Calculated properties

## CoHfSi (R-3m)
DFT (PBEsol) results
density of states within about 0.2 eV of the Fermi level: 0.354 states/eV per atom
shear modulus (Hill average): 59.44 GPa
Young's modulus (Hill average): 158.4 GPa
elastic constant C11: 224.8 GPa
elastic constant C12: 141.8 GPa
elastic constant C13: 121.3 GPa

## Al$_5$AuMoTa (Pmm2), (100)-plane biaxial strain: -0.5%
r2SCAN meta-GGA results
lattice constant a: 3.741 Å
lattice constant b: 3.791 Å
lattice constant c: 8.711 Å
density: 8.183 g/cm³
mean distance to the nearest neighbour: 2.667 Å
shortest distance from Al to its first shell of neighbours: 2.663 Å

## SnSrS$_3$ (Pm-3m)
DFT-LDA results
volume: 24.0 Å³/atom

## Al$_3$RhNi$_2$ (P3m1)
AM05 results
energy of formation: -0.32 eV/atom

## Mg$_3$Cr (I4/mmm)
PBEsol+DMFT results
largest lasting moment of a d shell in the paramagnet: 4.109 μB
largest instantaneous moment of a d shell: 4.195 μB

## Li$_2$HPS$_4$ (P1), uniaxial strain ∥ [100]: -3%
r²SCANh results
theoretical smallest direct gap: 3.668 eV

## Pt$_3$Ti (Pmmn)
DFT (PBEsol) results
volume: 14.8 Å³/atom
experiment: Pt3Ti (P-3m1): volume = 14.61 Å³/atom (diffraction)

## Ni$_5$CoO$_8$ (F-43m)
mBEEF results
net moment: 0.77 μB/atom

## Au$_5$Mo (P2/m), (001)-plane biaxial strain: +0.8%
r2SCAN meta-GGA results
density of states within about 0.4 eV of the Fermi level: 0.482 states/eV per atom
largest spin moment on one atom: 2.262 μB

## TaRu (P4/mmm), at 4 GPa
MS-B86bl results
volume: 15.4 Å³/atom
experiment: TaRu (P4/mmm) at ambient pressure: volume = 15.96 Å³/atom (diffraction)

## uranium dialuminide (UAl$_2$) (Fd-3m), uniaxial strain ∥ [001]: +1%
HISS results
theoretical band gap: 0.00 eV
experiment: unstrained UAl2 (Fd-3m): band gap = 0 eV (a metal, no gap)

## C$_{10}$H$_{22}$MnN$_4$O$_{16}$P$_4$ (P-1), at a pressure of 5 GPa
mBJ results
net moment: 0.09 μB/atom

## RhTlCs$_2$Cl$_6$ (Fm-3m)
DFT (PBEsol) results
static permittivity: 11.4

## AuIn$_3$O$_6$ (P-1), at a pressure of 2 GPa
DFT (PBEsol) results
volume: 12.2 Å³/atom

## Au$_3$Y$_4$Sb (I4/mmm), lattice parameters set to Ca$_4$Au$_3$Sb values
HSE06 hybrid DFT results
theoretical band gap: 0.00 eV

## copper manganese tin sulfide (Cu$_2$MnSnS$_4$) (Fmm2)
DFT (PBEsol) results
shear modulus (Hill average): 23.37 GPa
Young's modulus (Hill average): 63.62 GPa
largest spin moment on one atom: 3.959 μB
Poisson's ratio (Hill average): 0.361
longitudinal speed of sound in a polycrystal: 4.864 km/s
transverse speed of sound in a polycrystal: 2.268 km/s
experiment: Cu2MnSnS4 (I-42m): ordered moment = 4.28 μB (single crystal, for Mn, 2 K, single-crystal neutron diffraction)

## CaLiCl$_3$ (Cmc2$_1$)
vdW-DF-C09 results
theoretical band gap: 5.48 eV

## ZnMg$_2$GeO$_4$ (C2/m)
r2SCAN meta-GGA results
energy of formation: -1.97 eV/atom

## Ni$_7$Rh$_3$ (C2/m), (100)-plane biaxial strain: +2%
vdW-DF-cx results
density of states within about 0.2 eV of the Fermi level: 1.711 states/eV per atom
spin polarisation near the Fermi level: -36.64 %
largest spin moment on one atom: 0.688 μB

## Sr2CdSeO6 (Fm-3m)
SevenNet-0 (machine-learned potential) results
longitudinal speed of sound in a polycrystal: 5.413 km/s
transverse speed of sound in a polycrystal: 2.666 km/s
elastic Debye temperature: 376.8 K

## SnSeTe, two-dimensional structure
HSE06 hybrid DFT results
remark: doubtful: the gap is so narrow that the bands may be crossed or inverted
theoretical smallest direct gap: 0.826 eV

## HfCo2Ni2Ga3 (P-4m2)
DFT (PBEsol) results
theoretical band gap: 0.00 eV

## ZrScNO$_2$ (Imma)
MACE-MPA-0 (machine-learned potential) results
bulk modulus: 185 GPa

## NiTiHf$_2$Si$_4$ (Pmm2)
r2SCAN meta-GGA results
lattice constant a: 3.738 Å
lattice constant b: 6.787 Å
lattice constant c: 4.859 Å
density: 7.757 g/cm³
mean distance to the nearest neighbour: 2.468 Å